First-principles data

The (0 0 1) surface plane of Sn$_2$AuLi$_2$ (No. 141) (9.8 Å film) was studied in BEEF-vdW, where its E$_{vac}$ − E$_F$ equals 4.1 eV.

Within DFT-PBEsol, Nb$_5$Ta$_7$Li$_4$O$_{32}$ (No. 1) is found to have an arithmetic mean of the Voigt and Reuss shear moduli of 63.01 GPa, an E$_{Hill}$ of 158.9 GPa, a largest normal-mode wavenumber at the simulation cell's Brillouin-zone center of 905.0 cm^-1, a mixing energy relative to LiNb$_3$O$_8$ and LiTa$_3$O$_8$ in the P21/c structure of -0.592 meV/atom, a Hill-averaged Poisson ratio of 0.261 and a longitudinal acoustic velocity (polycrystalline average) of 5.313 km/s.

Within vdW-DF-C09, the (1 0 0) surface plane of Sc$_4$GeS$_3$ (No. 139) (13.1 Å film) is found to have an E$_{vac}$ − E$_F$ of 3.2 eV.

Within MGGAC, the (100) surface of ScFe4As2 (P42/mnm) (10.4 Å film) is found to have a magnetic moment per atom of 1.5 μ_B/atom.

KLiTe (P4/nmm) was studied in r²SCAN+D3(BJ), where its volume equals 29 Å³ per atom. As measured, it has a volume of 30.12 Å³/atom (diffraction).

Within DFT-PBEsol, ZrSrO$_3$ (No. 15) is found to have an E$_f$ of -3.3 eV atom⁻¹. Experimentally, ZrSrO3 (Pnma) has a formation enthalpy of -1767.3 kJ/mol (298 K).

Within r²SCAN+rVV10, PtZrHfSe$_6$ (No. 8) is found to have a cell parameter a of 14.15 Å, a b lattice parameter of 3.746 Å, a length of lattice vector c of 8.568 Å and an interaxial angle β in the conventional cell of 107.0 deg.

Within Stillinger-Weber (force field), the (11$\bar{2}$0) surface plane of Zn$_2$Cd$_2$S$_3$Se (No. 160) (10.0 Å film) is found to have a γ$_{surf}$ of 0.9 J/m².

Within DFT-r2SCAN, the V$_\text{Si}^{×}$ defect (next to 2 Ge, 2 Mo, 6 Ru and 4 Si) in Ru$_3$Mo$_2$Si$_3$Ge$_2$ (No. 10) (30-atom cell) is found to have an average displacement of first-nearest-neighbor atoms away from the defect site of -0.011 Å and a maximum host-atom displacement Δr$_{max}$ of 0.250 Å.

Within vdW-DF-cx, Al$_3$CuRu$_2$ (No. 65) is found to have a calculated VBM–CBM gap of 0.0 eV.

Within EAM (force field), the (11$\bar{2}$0) surface plane of Cu$_4$Ni$_3$Co (No. 160) (3.7 Å film) is found to have a γ$_{surf}$ of 1.9 J/m².

The Ir$_\text{Pt}^{×}$ defect (site 2 of 2) in Pt$_5$IrLa$_8$ (No. 82) (28-atom cell, from the pure elements) was studied in DFT-PBEsol, where its E$_{form}$ equals 0.7 eV.

Within DFT-PBEsol, the Cd$_\text{Mn}$ defect in Al$_2$Ni$_2$PtCoMn$_2$ (No. 115) (1 in 8) is found to have a density of states within about 0.4 eV of the Fermi energy of 0.531 states/eV per atom, a spin polarization around the Fermi energy of 2.99 %, a total magnetization of the cell of 29.45 Bohr magnetons and a highest spin moment of any atom of 3.221 Bohr magnetons.

Ca$_2$SiS$_4$ (No. 70) was studied in DFT-HSE06, where its calculated maximum gap around the Fermi energy equals 3.731 eV and its calculated energy gap between occupied and unoccupied states equals 3.731 eV.

Au5Sn (R32) was studied in MS-B86bl, where its density of states within about 0.4 eV of the Fermi energy equals 0.283 states/eV per atom.

Within vdW-DF-C09, a 2D sheet of SnInScF$_6$ (No. 143) (2 layers) is found to have an energy of cleavage of 0.9 J/m².